Bi₂CuO₄ (P4/ncc) / r2SCAN+U / mean atomic volume: 15.1 Å^3/atom; vs observed: volume 15.03 Å³/atom (290 K, diffraction)